Computed values

We ran DFT (PBE) on the (010) surface of AlGa3N4 [Cm] (8.0 Å film) and found that its mean nearest-neighbour (NN) spacing is 1.890 Å, its slab thickness between the outermost nuclei is 6.514 Å and its minimum nearest-neighbour distance is 1.801 Å.

When a neutral O monovacancy (VO) in α-sodium molybdate (28 atoms per supercell) is calculated with r2SCAN meta-GGA, the average outward displacement of the defect's nearest neighbors is 0.326 Å and the largest displacement magnitude among host-lattice atoms is 0.327 Å.

When hexagonal close-packed nickel (0001) (14.3 Å slab) is calculated with DFT (PBE), the electronic DOS in a window of about ±0.2 eV centered on the Fermi energy is 2.084 states/eV per atom, the near-EF spin polarization is -83.29 % and the largest atomic spin magnetic moment is 0.648 μB.

When ordered Ba0.5Sr0.5Hf0.75Zr0.25O3 [P-1] is calculated with r2SCAN meta-GGA, the formation enthalpy is -3.71 eV atom⁻¹.

When a Zn dopant on an In site (ZnIn) in GaInO3 [R32] (12.5% Zn-doped) is calculated with DFT-LDA, the net spin magnetization integrated over the cell is 0.986 μB and the largest atomic spin magnetic moment is 0.093 μB.

We ran PET-OMAD-S (machine-learned potential) on TiAlC2 [R-3m] and found that its formation enthalpy is -0.16 eV atom⁻¹.

We ran PBE+D3(BJ) on a freestanding sheet of 1T-hafnium disulphide (2 monolayers) and found that its energy of cleavage is 0.42 J m⁻².

When WTaS3Se [P3m1] is calculated with r2SCAN+D3(BJ) (remark: doubtful), the electronic DOS in a window of about ±0.4 eV centered on the Fermi energy is 0.332 states/eV per atom.

When S substituting for Cl in matlockite-type SrFCl [P4/nmm] (1 in 8) is calculated with r2SCAN meta-GGA, the net spin magnetization integrated over the cell is 0.999 μB and the largest atomic spin magnetic moment is 0.515 μB.

We ran DFT (PBE) on VTiO4 [Pc] and found that its unit cell dimension a is 5.493 Å, its cell length b is 4.607 Å, its lattice parameter c is 5.454 Å, its volumetric mass density is 4.322 g/cm3, its mean nearest-neighbour (NN) spacing is 1.845 Å and its β (conventional cell) is 115.0 degrees.

When BiVNa2O6 [R3] is calculated with DFT (PBEsol), the volumetric mass density is 5.193 g/cm3, the mean nearest-neighbour (NN) spacing is 1.994 Å, the unit cell dimension a is 5.360 Å, the lattice parameter c is 15.50 Å and the average bond length from Na to its 3 closest atoms is 2.347 Å.

When CrMnTe2 [P-3m1] is calculated with DFT (PBE), the unit cell dimension a is 4.175 Å, the lattice parameter c is 5.989 Å, the volumetric mass density is 6.650 g/cm3, the mean nearest-neighbour (NN) spacing is 2.828 Å and the minimum nearest-neighbour distance is 2.818 Å.

When the (11-20) surface of Ni2Al5 [R-3m] (7.0 Å film) is calculated with DFT-LDA, the theoretical band gap is 0.00 eV.

We ran DFT-LDA on SnSi3 [I-42d] and found that its cell volume per atom is 17.9 Å³ per atom.

In experiments on Nb2O5 (phase not stated), the formation enthalpy is -2.82 eV/atom (298 K, combustion calorimetry). When niobia [Pmmn] is calculated with DFT (PBEsol), the formation enthalpy is -2.74 eV atom⁻¹.

When a freestanding sheet of PbZn4Ge3O8 is calculated with DFT (PBE), the formation enthalpy is -1.03 eV atom⁻¹.

We ran revTPSS on ordered Ta0.5Nb0.5P2 (010) [Cm] (8.1 Å slab) (remark: doubtful: it includes the strain energy of another functional's geometry) and found that its specific surface energy is 2.11 J m⁻².

We ran DFT (PBEsol) on LaSbTe (100) [P4/nmm] (11.1 Å slab) and found that its vacuum work function is 4.45 eV.

When PbNa6O5 (100) [I4mm] (7.8 Å slab) is calculated with PET-OMAD-S+D3(BJ) (machine-learned potential), the specific surface energy is 1.30 J m⁻².

When a Cu dopant on a Fe site (CuFe) (next to 8 Pd and 4 Pt) in Pd3Pt3Fe2 [P4mm] (25% Cu-doped) is calculated with DFT (PBE), the unit cell dimension a is 3.896 Å, the lattice parameter c is 7.775 Å, the average nearest-neighbor distance at the 12-coordinate dopant site is 2.760 Å and the ΔV/V (per-atom volumes) is -0.350 %.

In the lab, undoped Ag3AsS3 (R3c) shows an optical gap of 2.01 eV (with the transitions taken as indirect, at an unstated temperature, from a Tauc plot). When Si substituting for As in Ag3AsS3 [R3c] (25% Si) is calculated with DFT (PBE) (remark: doubtful), the theoretical largest gap near EF is 0.444 eV.

We ran MACE-MPA-0 (machine-learned potential) on Sn2HfGeO8 [P2/m] and found that its bulk modulus is 187 GPa.

We ran SevenNet-0 (machine-learned potential) on In3AlBP5 [Cm] and found that its modulus of rigidity (Hill average) is 26.01 GPa, its VRH Young's modulus is 69.56 GPa, its highest Gamma-point phonon wavenumber of the calculated cell is 567.7 cm-1, its VRH Poisson's ratio is 0.337, its HV (empirical estimate) is 3.928 GPa and its isotropic aggregate VP is 5.056 km/s.

When indium (001) [Im-3m] (5.7 Å slab) is calculated with DFT (PBE) (remark: doubtful), the electronic DOS in a window of about ±0.2 eV centered on the Fermi energy is 0.599 states/eV per atom.